Calculated properties

[hybrid DFT (HSE06)] Li23TlNb8O32 (Cm): energy of formation = -2.41 eV per atom
[HSEsol] Ba16Ti7SnSe32 (Cm), no spin: energy of formation = -1.86 eV per atom
[DFT (r2SCAN)] LuAu3 (Pmmn): energy of formation = -0.72 eV per atom
[DFT (r2SCAN)] CaInZn2 (Pmma): energy of formation = -0.37 eV per atom
[HSE06+D3] AuBr3Tl (Cmc21): energy of formation = -0.43 eV per atom
[hybrid DFT (HSE06)] AgCu18P18Sr17 (C2): energy of formation = -0.88 eV per atom
[r2SCAN+rVV10] CaPbTe2 (R-3m): energy of formation = -1.18 eV per atom
[DFT (r2SCAN)] BaZrO3 (R-3): energy of formation = -3.47 eV per atom [experiment: BaZrO3 (cubic perovskite, Pm-3m): formation enthalpy -1780 kJ/mol (powder, 298.15 K, emf third-law analysis combined with binary oxide data)]
[r2SCAN+rVV10] HfSe4Ti (P2/m): energy of formation = -1.41 eV per atom
[r2SCAN+rVV10] Ba5Bi5In4 (P4nc): energy of formation = -0.85 eV per atom
[r2SCAN+rVV10] AgCdGaTe3 (C222): energy of formation = -0.35 eV per atom
[r2SCAN+D4] Ta2MoTe6 (C2/m): energy of formation = -0.38 eV per atom
[r2SCAN+rVV10] Cd5OS4 (I-4m2): energy of formation = -0.84 eV per atom
[r2SCANh] In8As7P (F-43m): energy of formation = -0.41 eV per atom
[DFT (r2SCAN)] L-FMg2N: energy of formation = -2.04 eV per atom
[r2SCAN+rVV10] Hf4MnBi2 (I4/mcm): energy of formation = -0.32 eV per atom
[DFT (r2SCAN)] Ag8Sr3 (Immm): energy of formation = -0.20 eV per atom
[r2SCAN+U] Li5Mn6O12 (P1): energy of formation = -2.12 eV per atom
[r2SCANh] Ag16O32Si7TiZn8 (P1): energy of formation = -1.64 eV per atom
[r2SCAN+rVV10] Ag2SeSiTe2 (Imm2): energy of formation = -0.08 eV per atom
[DFT (r2SCAN)] Chevrel-phase Mo3Se4: energy of formation = -0.60 eV per atom
[DFT (r2SCAN)] N4Nb2Ti (Cmcm): energy of formation = -1.26 eV per atom
[DFT (r2SCAN)] AgMgGaSe3 (Cm): energy of formation = -0.82 eV per atom
[r2SCAN+rVV10] AgMgGaTe3 (I-42d): energy of formation = -0.53 eV per atom
[DFT (r2SCAN)] As3CaGeRh6 (P-6m2): energy of formation = -0.73 eV per atom
[DFT (r2SCAN)] Hf48Li (R32), ISPIN = 1: energy of formation = 0.06 eV per atom
[r2SCAN+rVV10] In3Se2Te2 (P-3m1): energy of formation = -0.52 eV per atom
[r2SCAN+rVV10] AgAlCd2S2Se2 (Cm): energy of formation = -0.71 eV per atom
[DFT (r2SCAN)] CoP2 (P21/c), ISPIN = 1: energy of formation = -0.52 eV per atom
[r2SCAN+U] Ba16GeMn7O32 (C2/m): energy of formation = -2.63 eV per atom
[HSE06+D3] BiSb3Se6 (R3m): energy of formation = -0.30 eV per atom
[DFT (r2SCAN)] AlBi5GeO12 (C2): energy of formation = -1.55 eV per atom